Computed values

Experimentally, MoSe2 (P-6m2) has an optical gap of 1.63 eV (film, 1 layer, 8 K, photoluminescence). molybdenum diselenide (P-6m2) (external pressure of 1 GPa) was studied in mTASK, where its theoretical bandgap equals 1.73 eV.
Within HSE06, AgCu2GaTe4 (I-42m) (+1% isotropic strain within the (001) plane) is found to have a theoretical bandgap of 0.00 eV.
GeSi2C2 (R3m) (on the lattice of SnSi2C2) was studied in TM, where its theoretical bandgap equals 0.00 eV.
Within r2SCAN, Ca2N3V2 (C2/m) is found to have a theoretical bandgap of 0.00 eV.
Within PBEsol, BaSr2Cd3O6 (C2) is found to have a theoretical bandgap of 1.50 eV.
Within HSE06, MoRuTa6W4 (Imm2) is found to have a theoretical bandgap of 0.00 eV.
FeMnNi3Pd3 (C2/m) was studied in HSE06 (remark: doubtful: the cell isn't fully relaxed), where its theoretical bandgap equals 0.00 eV.
Within PBEsol0, Ge3HfO8 (P-1) (ordered P-1 structure with 41% unlike-atom pairs) is found to have a theoretical bandgap of 5.22 eV.
CdMg2O7Zn4 (R3m) was studied in r2SCAN, where its theoretical bandgap equals 0.93 eV.
Cd2Hg3S3Se2 (Imm2) was studied in HSE06, where its theoretical bandgap equals 0.74 eV.
CoAl3 (P63/mmc) (+0.75% uniaxial strain along [0001]) was studied in PBEsol+DMFT, where its theoretical bandgap equals 0.00 eV.
In the lab, unstrained CoPt (phase not stated) shows a band gap of 0 eV (metallic, no gap). Within LDA, CoPt (P4/mmm) (using the RuPt cell parameters) is found to have a theoretical bandgap of 0.00 eV.
Al3Fe2Ni (P4/mmm) was studied in PBEsol+DMFT, where its theoretical bandgap equals 0.00 eV.
AsClSr2 (R-3m) was studied in HISS, where its theoretical bandgap equals 2.30 eV.
Within DD-RSH-CAM, CsTaBr6 (R-3) is found to have a theoretical bandgap of 3.80 eV.
Experiment gives AlTa (phase not stated) a band gap of 0 eV (metallic, no gap). AlTa (Pm-3m) was studied in HISS, where its theoretical bandgap equals 0.00 eV.
Within HSE06, Co7CuN2 (P4/mmm) is found to have a theoretical bandgap of 0.00 eV.
Within M08-HX, PbHg3S2Se2 (Fmm2) is found to have a theoretical bandgap of 3.44 eV.
Within r2SCAN, FeMn3Ti4 (I4/mmm) (uniaxially strained by -0.8% along [001]) is found to have a theoretical bandgap of 0.00 eV.
Cd2SeTe3Zn2 (Fmm2) (Fmm2 site ordering) was studied in TASK, where its theoretical bandgap equals 2.01 eV.
Pb3Zn3Se4Te2 (P3m1) was studied in M06, where its theoretical bandgap equals 1.21 eV.
C24H18N6 (P-1) (+1.2% isotropic strain within the (010) plane) was studied in HSE06+D3, where its theoretical bandgap equals 0.59 eV.
Within r2SCAN, Ba2HfO8Pb4 (I4/mmm) (external pressure of 3 GPa) is found to have a theoretical bandgap of 1.22 eV.
Within HSE12s, C10H7N3 (P-1) (+1.2% biaxial strain in the (010) plane) is found to have a theoretical bandgap of 3.11 eV.